We ran HSE06 on NbCoNiCu in No. 47 and found that its theoretical energy gap is 0.00 eV. We ran DD-RSH-CAM on Ga6PAs5 in No. 5 (uniaxial strain ∥ [100]: +3%, transverse dimensions constant) and found that its theoretical energy gap is 1.23 eV. When Pt4AgPdPb2 in No. 139 is calculated with r2SCAN, the theoretical energy gap is 0.00 eV. We ran r2SCAN+D4 on C26H16O2 in P2/c and found that its theoretical energy gap is 2.73 eV. We ran r2SCAN on Cd4Pd2GaAl in No. 187 ((0001) biaxial strain, ε = +2.4%) and found that its theoretical energy gap is 0.00 eV. When Li2TlCl5 in I4mm is calculated with B3PW91, the theoretical energy gap is 3.72 eV. We ran LDA on FeCoAs in No. 189 and found that its theoretical energy gap is 0.00 eV. When TiNi3Si2 in No. 12 (in the unit cell of ZrNi3Si2) is calculated with HSE06, the theoretical energy gap is 0.00 eV. When Hg3SeTe2 in No. 5 is calculated with r2SCAN, the theoretical energy gap is 0.94 eV. Experimentally, unstrained Hf2Ge (I4/mcm) has a band gap of 0 eV (metallic, no gap). When Hf2Ge in No. 140 (+0.5% [001] uniaxial strain) is calculated with r2SCAN, the theoretical energy gap is 0.00 eV. When MoO2 in No. 225 is calculated with OFR2, the theoretical energy gap is 0.76 eV. We ran HSE06 on CrZrN2 in No. 12 (FM configuration) and found that its theoretical energy gap is 0.00 eV. When Zr27O49 in No. 156 (+1.6% biaxial (11-20) strain at constant perpendicular cell length) is calculated with HSE12 (remark: doubtful: the cells may differ in a second way, such as a distortion that only some of them made, so their differences needn't come from the stated change), the theoretical energy gap is 0.00 eV. We ran PBEsol on Fe2NiB3 in No. 155 (in the unit cell of Fe2RuB3) and found that its theoretical energy gap is 0.00 eV. When AlSbSe in No. 11 is calculated with HSE06+D3, the theoretical energy gap is 1.89 eV. When LiN3 in No. 166 (+2.25% shear deformation between [0001] and [1-100]) is calculated with GW (G₀W₀@r2SCAN), the theoretical energy gap is 7.07 eV. We ran HSE06 on Mg4SSe3 in No. 38 ((001) biaxial strain, ε = +2.4%) and found that its theoretical energy gap is 3.50 eV. We ran r2SCAN on K2NaNF6 in No. 225 and found that its theoretical energy gap is 3.24 eV. We ran HSE06+D3(BJ) on C8H10N2O6 in No. 1 (-1.2% [100] uniaxial strain) and found that its theoretical energy gap is 4.42 eV. When PbCd4S5 in No. 139 is calculated with HSE06, the theoretical energy gap is 0.00 eV. When MgZn4STe4 in No. 119 (uniaxial strain ∥ [110]: +4.5%, transverse dimensions constant) is calculated with HSE06, the theoretical energy gap is 2.01 eV. When Pb2Zn3S5 in No. 160 (under 4.5 GPa pressure) is calculated with TASK, the theoretical energy gap is 1.47 eV. When Na2Al2As3 in No. 14 is calculated with LDA, the theoretical energy gap is 1.10 eV. As measured, unstrained Sr2SnO4 (Cmce) has an optical gap of 4.6 eV (roughly, at an unstated temperature, by optical absorption). When Sr2SnO4 in No. 138 ((001) biaxial strain, ε = +1.2%) is calculated with LC-ωPBE, the theoretical energy gap is 9.95 eV. We ran r2SCANh on Cd6BeS3Te4 in No. 160 and found that its theoretical energy gap is 1.03 eV. We ran GW (G₀W₀@r2SCAN) on MgLiCuSnSTe3 in No. 1 and found that its theoretical energy gap is 1.32 eV. When C2H4N2O2 in P21/c is calculated with HISS+SOC, the theoretical energy gap is 5.49 eV. We ran r2SCAN on Ti3HfMn4 in No. 69 (remark: doubtful) and found that its theoretical energy gap is 0.00 eV. When Zr4CoGa3 in Pmm2 is calculated with PBEsol, the theoretical energy gap is 0.00 eV. When Ge3AsO4F3 in P1 is calculated with HSEsol, the theoretical energy gap is 4.78 eV. We ran r2SCAN on SbPS in P4/nmm and found that its theoretical energy gap is 0.00 eV. When InGaAl5P7 in No. 160 is calculated with HSE06, the theoretical energy gap is 1.79 eV.